DFT results

NbTaO₄ (Cmmm), at 2.5 gigapascals by PBEsol → density of states within about 0.2 eV of the Fermi level 0.471 states/eV per atom
MoTe₂, atomically thin sheet, uniaxial strain ε_yy = -1.6%, y in-plane and ⊥ shortest lattice vector by PBEsol (remark: doubtful) → mean electron effective mass 0.53 m_e
BiRuHf (P6̄2m), at 2 gigapascals by PBE → density of states within about 0.2 eV of the Fermi level 0.605 states/eV per atom
Nb2MoWS8, sheet, +1% biaxial strain in its plane by PBEsol → density of states within about 0.2 eV of the Fermi level 0.354 states/eV per atom
TiTaSi₂ (Cmmm) by PBE → density of states within about 0.2 eV of the Fermi level 0.552 states/eV per atom
Zn₂Na₂SiSe (P4mm), biaxially strained by +3% in the (001) plane by PET-OMAD-S (machine-learned potential) → volume 21.1 Å³/atom
Ga₂Te₅ (I4/m) by RPBE → elastic constant C33 49.26 GPa, elastic constant C44 15.40 GPa, Poisson's ratio (Hill average) 0.140, longitudinal speed of sound in a polycrystal 2.626 km/s, transverse speed of sound in a polycrystal 1.699 km/s, elastic Debye temperature 165.2 K
Zn₃CdO₄ (I4̄2m), lattice parameters set to MgZn₃O₄ values by r2SCAN → hole mass (harmonic mean over directions) 0.411 m_e
cubic perovskite SrTaO3 (Pm-3m) by PBEsol → formation energy -2.98 eV/atom
Hf₂ScNaO₆ (Pmm2) by PBE (remark: doubtful: it includes the strain energy of another functional's geometry) → formation energy -3.14 eV/atom
Al₂GaPAs₂ (P3m1), uniaxial strain ε = +0.5% along [0001] by GW (G₀W₀@LDA) → theoretical band gap 1.52 eV
Cu₂HOI (Pnma) by HSE06 → theoretical smallest direct gap 2.316 eV
LiNb2AgO6 (R32) by PBEsol → density 5.820 g/cm³, mean distance to the nearest neighbour 2.022 Å, lattice constant a 5.333 Å, lattice constant c 13.78 Å, mean distance from the Nb site to its 6 nearest neighbours 1.987 Å
Ag₂Mg (Immm), uniaxial strain ε = -1.5% along [001] by EAM (force field) (remark: doubtful: it relaxed to a cell whose proportions differ from the given one's by over 8%) → lowest optical phonon at the zone centre (negative if imaginary) 79.94 cm⁻¹
Au2Pb (Fd-3m), +1.2% biaxial strain in the (110) plane by PBEsol → volume 21.2 Å³/atom; vs expt.: unstrained Au2Pb (Fd-3m): volume = 20.75 Å³/atom (diffraction)
hexagonal Laves phase Cr₂Ta by PBEsol (remark: without LO-TO splitting) → highest zone-center phonon frequency 397 cm-1
Hg₃Mg₂Te₅ (Imm2) by PW91 → mean electron effective mass 0.05 m_e
NbTaC₂ (P6̄m2), uniaxial strain ε = +3% along [112̄0] by PBEsol → volume 12.9 Å³/atom
NbVC (P2/m) by LDA → volume 12.0 Å³/atom
BiSbSe₂Te (C2/m), uniaxial strain ε = -1% along [001] by PET-OMAD-S+D3(BJ) (machine-learned potential) → energy relative to the unstrained cell 0.350 meV/atom, uniaxial stress, positive in tension -0.412 GPa
Ni₂GeSi (Pmc2₁), biaxially strained by +0.5% in the (010) plane by PBE → longest distance from Si to its first shell of neighbours 2.792 Å, strain normal to the (010) plane -0.478 %
PbSnSi₄Ge₆ (Pm), biaxially strained by -3% in the (010) plane by RPBE+SOC → theoretical band gap 0.00 eV
SbVC₂ (P6₃mc) by LDA → volume 13.5 Å³/atom
AgSbBr4 (P3m1) by LDA (remark: doubtful: the cell is unstable against strain in DFT) → elastic constant C11 14.36 GPa, elastic constant C12 31.21 GPa, elastic constant C13 13.36 GPa, elastic constant C33 24.85 GPa, elastic constant C44 5.92 GPa